DFT results

* TaNbC2 in P-6m2, under biaxial strain of -0.8% in the (0001) plane: DFT (LDA) (remark: without LO-TO splitting) highest-frequency Γ mode without LO–TO splitting 715 cm-1
* LiInHf2O6 in Pmm2: DFT-PBEsol atomic volume 14.0 Å^3/atom
* TaMo in Cmmm: DFT-PBE ρ_calc 13.61 g/cm^3, mean nearest-neighbour (NN) spacing 2.761 Å, unit-cell parameter a 3.232 Å, lattice parameter b 4.668 Å, cell parameter along the c axis 4.477 Å, average nearest-neighbor distance at the 8-coordinate Ta site 2.800 Å
* GeSc2SeTe3 in Imm2, +3% uniaxial strain along [010]: DFT (LDA) unit-cell parameter a 5.638 Å, lattice parameter b 5.907 Å, cell parameter along the c axis 11.06 Å, ρ_calc 5.631 g/cm^3, mean nearest-neighbour (NN) spacing 2.729 Å, shortest Ge–neighbor distance in the first coordination shell 2.593 Å
* Ge3Si3N8 in P-6, under biaxial strain of -3% in the (0001) plane: DFT-PBEsol unit-cell parameter a 7.598 Å, cell parameter along the c axis 3.038 Å, ρ_calc 4.529 g/cm^3, mean nearest-neighbour (NN) spacing 1.740 Å, out-of-plane strain normal to (0001) 1.453 %
* RbLaIrO4 in I4mm, under biaxial strain of +1% in the (100) plane: DFT-PBE cell parameter along the c axis 12.95 Å, ρ_calc 7.831 g/cm^3, mean nearest-neighbour (NN) spacing 2.155 Å, shortest Rb–neighbor distance in the first coordination shell 2.607 Å, longest Rb bond length in the first coordination shell 2.939 Å, out-of-plane strain normal to (100) -1.768 %
* ceria (ceric oxide) in Fm-3m, under biaxial strain of -0.5% in the (001) plane: PBE+D3 atomic volume 13.3 Å^3/atom; vs measured: unstrained CeO2 (Fm-3m): volume 13.19 Å³/atom (295 K, diffraction)
* In5AsSb4 in Imm2: DFT-PBE atomic volume 35.1 Å^3/atom
* LiBH8O7 in P-1: MACE-MPA-0+D3(BJ) (machine-learned potential) B0 34 GPa
* TlAlPAs in P3m1, on the lattice of InAlPAs: PBE+D3 calculated VBM–CBM gap 0.00 eV
* CsFeBr4 in P4/mmm: r²SCAN+rVV10 net spin moment 0.00 μ_B/atom
* WMoS3O in Imma: TPSS (remark: doubtful: it includes the strain energy of another functional's geometry) formation enthalpy -0.59 eV atom⁻¹
* SiGa in I-4m2: DFT (LDA) atomic volume 16.4 Å^3/atom
* cadmium diiodide in R-3m: PBE+D3(BJ) low-frequency dielectric constant 10.3; vs measured: CdI2 (phase not stated): static permittivity 5.4 (along c, infrared reflectivity)
* Ga3AlP4 in P3m1: HSE06@PBE calculated minimum vertical band gap 2.325 eV
* PbTi2NbO6 in R32: DFT-r2SCAN density of electronic states g(E) within roughly 0.2 eV on either side of the Fermi level 0.300 states/eV per atom, spin polarisation near the Fermi level 67.27 %, largest local magnetic moment (spin contribution) 0.523 μB
* GeSe, sheet, +1.5% uniaxial strain along a shortest lattice vector: DFT (LDA) lowest zone-centre optic mode frequency (negative when imaginary) 60.48 cm-1
* InGaAlN3 in Cc, ε_[010] = -0.8%, uniaxial: PET-OMAD-S (machine-learned potential) E(ε) − E(0) 0.537 meV/atom, uniaxial tensile stress (negative in compression) -1.777 GPa
* MnFeCo2Ni4 in P-4m2, keeping the MnFeNi4Pt2 lattice: RPBE density of electronic states g(E) within roughly 0.2 eV on either side of the Fermi level 0.949 states/eV per atom, spin polarisation near the Fermi level -59.73 %, largest local magnetic moment (spin contribution) 3.516 μB
* PtMn in P4/mmm: SCAN (remark: doubtful: the run may have ended in a false, metastable or unconverged electronic or spin state) density of electronic states g(E) within roughly 0.4 eV on either side of the Fermi level 0.368 states/eV per atom, largest local magnetic moment (spin contribution) 3.900 μB; vs measured: ordered moment 4.3 μB (for Mn, atomically ordered)
* Pb2ZrHfO6 in Pmm2: SevenNet-0 (machine-learned potential) lowest zone-centre optic mode frequency (negative when imaginary) -60.41 cm-1
* BiAlO3 in R3m, +0.5% biaxial strain in the (0001) plane: DFT-PBEsol electron effective mass 0.30 mₑ
* SnSi4C5 in P3m1, under biaxial strain of -3.6% in the (0001) plane: GW (G0W0@PBE) calculated minimum vertical band gap 2.713 eV
* PbHgSTe in R3m: DFT-PBEsol ρ_calc 7.011 g/cm^3, mean nearest-neighbour (NN) spacing 2.762 Å, unit-cell parameter a 4.263 Å, cell parameter along the c axis 25.61 Å, average nearest-neighbor distance at the 4-coordinate Pb site 3.061 Å
* HfPtSe4 in P2/m, at 8 GPa: DFT (LDA) calculated VBM–CBM gap 0.00 eV
* MgZn2O3 in Cmc21, Cmc21 order with 33% unlike pairs: DFT-PBE formation enthalpy -1.85 eV atom⁻¹
* GeZrO4 in P21/c: DFT-PBE minimum distance from Zr to any other atom 2.084 Å
* PbSnTe2 in Pmma, under biaxial strain of +0.5% in the (001) plane: DFT-PBEsol atomic volume 32.7 Å^3/atom
* plumbous oxide, two-dimensional crystal, keeping the SnO lattice: DFT-HSE06 conduction band minimum below the vacuum level 1.55 eV
* Lu2Si2O7 in C2/m, -1.2% uniaxial strain along [100]: PBE0@PBE calculated minimum vertical band gap 7.483 eV; vs measured: unstrained Lu2Si2O7 (C2/m): optical gap 7.15 eV (10 K, exciton peak in synchrotron VUV luminescence excitation)
* Ni4SiGe3 in Pm: MACE-MPA-0 (machine-learned potential) atomic volume 13.3 Å^3/atom
* W2Mo2S3Te5 in Pm: r²SCAN+rVV10 calculated minimum vertical band gap 0.361 eV